DFT results

Ca2PtSi2 in No. 71 by r²SCAN → volume 20.2 Å³/atom
NbCuGe in No. 129 by r²SCAN → shear modulus 83 GPa, Young's modulus 216 GPa
Fe3Al2Si4 in Cmcm, (113) surface, no spin by r²SCAN → surface energy 1.92 J/m2
Cu6CdO8 in No. 225 by r²SCAN → volume 12.8 Å³/atom
Ce3CoGe3 in No. 44 by r²SCAN → volume 23.1 Å³/atom
UCu2P2 in No. 164 by r²SCAN → volume 16.9 Å³/atom
Cu2Mn3O8 in C2/m by r²SCAN → bulk modulus 161 GPa
ErPSe4 in No. 2 by r²SCAN → energy of formation -0.98 eV/atom
Fe7Co in No. 229 by r²SCAN → density 8.09 g/cm³, energy above competing phases 8 meV/atom, cohesive energy 4.73 eV/atom, states at Fermi level 0.74 per eV per atom
Mg2Cd3TeS4 in P21 by HSE06 → calculated band gap 2.74 eV
CsLiCl2 in No. 129 by r²SCAN → energy of formation -2.17 eV/atom
AuGa in Pm-3m by r²SCAN → volume 17.5 Å³/atom; vs experiment: AuGa (Pnma): volume = 17.14 Å³/atom (diffraction)
K2B2S7 in No. 15 by diffusion Monte Carlo on cohesion (with LDA's fixed nodes) → cohesive energy by diffusion Monte Carlo 3.90 eV per atom
Mg14InBi in No. 187 by r²SCAN → bulk modulus 42 GPa
NaGaZrO4 in No. 26 by HSE06 → calculated band gap 4.57 eV
Ca6Co3FeO12 in C2 by the RPA on the spins' coupling (on r2SCAN+U's orbitals) (remark: too small to rank the orders) → lead of parallel spins by the RPA 1 meV per magnetic atom